DFT results

K3SI [R3]; GW (G₀W₀@PBE); calculated bandgap energy 3.47 eV
Bi3Te2Se [P3m1], -0.8% biaxial strain in the (0001) plane; PBEsol+D3; calculated bandgap energy 0.22 eV
Sr2PbSnO6 [C2/m], +4.5% biaxial strain in the (001) plane; HSE06@PBE; calculated bandgap energy 1.40 eV
Al2O3 [R3m]; PBE; calculated bandgap energy 4.08 eV [experimental value: Al2O3 (phase not stated): band gap 9.0 eV]
Se [P3121], +1.5% biaxial strain in the (0001) plane; HSE06@PBE; calculated bandgap energy 1.16 eV [experimental value: unstrained Se (hexagonal selenium, P3121): band gap 1.8 eV (quoted experimental value)]
Si5C3 [Cm], -0.8% biaxial strain in the (001) plane; rev-vdW-DF2; calculated bandgap energy 0.00 eV
Ga4PAs3 [P3m1], at 3 GPa; HSE06@PBE; calculated bandgap energy 1.43 eV [experimental value: Ga4PAs3 (alloy, F-43m): band gap 1.72 eV (film, photoluminescence)]
Y2ScGaAlN5 [Cm], +0.75% uniaxial strain along [100]; GLLB-SC; calculated bandgap energy 2.58 eV
pyrochlore Pb2Ta2O7; HSE06; calculated bandgap energy 2.55 eV
ordered Hf0.25Zr0.25Ti0.5O2 [C2/m]; PBE; calculated bandgap energy 2.15 eV
HfSnGe2O8 [I-4], +1.6% uniaxial strain along [001]; PBEsol; calculated bandgap energy 2.34 eV
MgO [P42/mnm]; HSE06@PBE; calculated bandgap energy 5.05 eV [experimental value: MgO (Fm-3m): band gap 7.83 eV]